{"compound": "CuGeAsS", "space_group": "R3m", "method": "r²SCAN+rVV10", "heat of formation [eV/atom]": -0.3}
{"compound": "K2Se5", "space_group": "P212121", "method": "r²SCAN+rVV10", "atomic volume [Å³/atom]": 29}
{"compound": "LuBeGe", "space_group": "P-6m2", "method": "GGA-PBEsol", "phonon-limited resistivity along the most conductive direction at 300 K [μΩ-cm]": 13.48, "maximum-to-minimum directional resistivity ratio": 1.30, "electron-phonon resistivity at 77 K in the Ziman approximation [μΩ-cm]": 1.75, "temperature coefficient of resistivity (TCR) due to electron-phonon scattering at 300 K [% per K]": 0.395, "Drude scattering time τ at 300 K [fs]": 13.6, "plasma frequency (PBEsol) [eV]": 4.96}
{"compound": "Hg2Cd", "space_group": "I4/mmm", "system": "compare: elements", "method": "DFT-LDA", "V_LDA [Å³/atom]": 21.38, "E_f (LDA) [eV/atom]": -0.018}
{"compound": "V3MoO6", "space_group": "R3", "method": "HSE06 with spin-orbit coupling where it matters, at 300 K", "remark": "without spin-orbit coupling", "electron density-of-states effective mass (HSE06) [mₑ]": 2.97}
{"compound": "Ni2Si", "space_group": "I4/mmm", "experiment": "Ni2Si (δ, orthorhombic, Pnma): formation enthalpy -33.6 kcal/mol, or -0.486 eV/atom", "method": "r²SCAN", "heat of formation [eV/atom]": -0.4}
{"compound": "IrGa2Si2", "space_group": "C2/m", "method": "r²SCAN", "density [g/cc]": 8.13, "energy relative to the most stable decomposition products [meV atom⁻¹]": 115, "cohesive energy of the solid [eV/atom]": 4.67, "electronic DOS g(EF) [per eV per atom]": 0.19}
{"compound": "Zn2PI", "space_group": "I-42d", "method": "r²SCAN", "lattice thermal conductivity along the most conductive direction at 300 K (BTE, r2SCAN) [W/(m K)]": 1.15}
{"compound": "Zr2Ta2C3", "space_group": "C2/m", "method": "phonons alone in r²SCAN, at 300 K", "electron mean free path λ at 300 K (r2SCAN) [nm]": 9.4}
{"compound": "LiZnBO3", "space_group": "Cc", "method": "r²SCANh", "magnetic moment per atom [μB per atom]": 0.0}
{"compound": "Ti6BN3", "space_group": "P21/m", "method": "r²SCAN", "attenuation length at a wavelength of 30.4 nm from time-dependent DFT [nm]": 8.4, "attenuation length at a wavelength of 58.4 nm from time-dependent DFT [nm]": 9.4, "reflectivity at 30.4 nm (TDDFT) [%]": 2.14, "reflectivity at 58.4 nm (TDDFT) [%]": 12.8}
{"compound": "Ti3CN2", "space_group": "Immm", "method": "phonons alone in r²SCAN, at 300 K", "electron MFP at 300 K (r²SCAN, incl. SOC correction if any) [nm]": 5.7, "electron-phonon resistivity ρe-ph at T = 300 K [μΩ-cm]": 15.33}
{"compound": "MgZnSe2", "space_group": "Pmn21", "method": "r²SCAN", "ion-clamped dielectric constant (r²SCAN)": 5.20}
{"compound": "Zr2TaC2", "space_group": "C2/m", "method": "r²SCAN", "magnetic moment per atom [μB per atom]": 0.0}
{"compound": "Ba2HgO2I2", "space_group": "C2/m", "method": "HSEsol", "atomic volume [Å³/atom]": 28}
{"compound": "Fe5Si", "space_group": "P-3m1", "system": "(10-12)-oriented surface", "method": "r²SCAN", "specific surface energy [J/m2]": 2.4}
{"compound": "Lu2O2Se", "space_group": "P-3m1", "method": "r²SCAN", "density [g/cc]": 9.45, "energy relative to the most stable decomposition products [meV atom⁻¹]": -75, "cohesive energy of the solid [eV/atom]": 6.72}
{"compound": "NaPrZn7Al", "space_group": "Pmm2", "method": "r²SCAN, with independent particles", "film k at 365 nm": 2.80, "film refractive index at 365 nm": 1.68}
{"compound": "NOBr", "space_group": "P21/c", "method": "r²SCAN, with a whole hole", "X-ray absorption cross section at the first maximum of the nitrogen K edge in the full-core-hole approximation [Mb]": 12.724, "N K-edge first-peak energy with a full core hole [eV]": 400.89, "first inflection point of the N K-edge with a full core hole [eV]": 400.5, "position of the nitrogen K-edge absorption maximum in the full core-hole (FCH) approximation [eV]": 400.9}
{"compound": "Pd4InGe", "space_group": "Pmc21", "system": "(130)-oriented surface", "method": "r²SCAN", "vacuum work function [eV]": 4.7}
{"compound": "SrP2", "space_group": "P21/c", "experiment": "band gap 1.3 eV (UV-vis spectroscopy)", "method": "HSE", "calculated bandgap energy [eV]": 1.4}
{"compound": "Hg2SnS4", "space_group": "I-42m", "method": "Boltzmann equation in r²SCAN+rVV10", "off-diagonal share of the lattice thermal conductivity at 300 K from r2SCAN Boltzmann transport [%]": 12.94, "r2SCAN Boltzmann-transport lattice thermal conductivity anisotropy (highest/lowest direction) at 300 K": 1.30, "worst-direction phonon thermal conductivity kph at 300 K (Boltzmann transport, r2SCAN) [W/(m K)]": 0.71, "mean relative spectral width of the phonon modes at 300 K from Boltzmann transport theory at the r²SCAN level [%]": 5.06, "average lattice thermal conductivity at 300 K (r2SCAN+rVV10) [W/(m K)]": 0.777}
{"compound": "MgCdSe2", "space_group": "Pmn21", "method": "ensemble Monte Carlo (on r²SCAN's valleys corrected by HSE06)", "relative decrease in electron velocity between the peak-velocity field and twice that field [%]": 33, "electron vd,max [10⁷ cm/s]": 1.72, "field strength at which the electron drift velocity rises to 90% of its maximum [kV/cm]": 41, "electron mobility parallel to the electric field (Monte Carlo) [cm2/V·s]": 470, "threshold field Eth for peak electron velocity [kV/cm]": 55, "average carrier energy for electrons under a 100 kV/cm applied field [eV]": 0.971}
{"compound": "alpha-PbO2-type GeO2", "space_group": "Pbcn", "experiment": "GeO2 (P42/mnm): volume 9.26 Å³/atom (diffraction)", "method": "r²SCAN", "atomic volume [Å³/atom]": 9}
{"compound": "BiMn2O6", "space_group": "P-31m", "method": "r²SCAN", "bulk modulus B0 [GPa]": 163}
{"compound": "ZrGeO4", "space_group": "I41/a", "method": "r²SCANh, of the electrons alone, at long wavelengths", "birefringence Δn": 0.053, "index of refraction (n)": 2.077}
{"compound": "Ba10Bi4O3", "space_group": "I4/mmm", "method": "r²SCAN+rVV10, with independent particles", "film k at 365 nm": 1.74, "film refractive index at 365 nm": 2.55}
{"compound": "Hf3Al4C6", "space_group": "R-3m", "method": "r²SCAN", "modulus of elasticity in shear [GPa]": 151, "elastic modulus [GPa]": 363}
{"compound": "ZrGeTe", "space_group": "P4/nmm", "method": "r²SCAN+D4", "majority-minus-minority spin polarisation of the current [%]": 0.00, "rms electron velocity at the Fermi level [10⁵ m/s]": 7.22, "ωp,a [eV]": 3.94, "intraband plasma frequency for b-axis polarisation [eV]": 3.94, "plasma frequency along the c axis [eV]": 1.33, "smallest unscreened plasma frequency for any polarisation direction [eV]": 1.33}
{"compound": "NbI3Cl", "space_group": "C2/m", "system": "(11-1)-oriented surface", "method": "r²SCAN+rVV10", "specific surface energy [J/m2]": 0.1}
{"compound": "MgCdZn2S4", "space_group": "I-42m", "method": "r²SCAN+rVV10", "bulk modulus B0 [GPa]": 71}
{"compound": "Sc6Sb5Te", "space_group": "P4/mmm", "method": "r²SCAN", "bulk modulus B0 [GPa]": 70}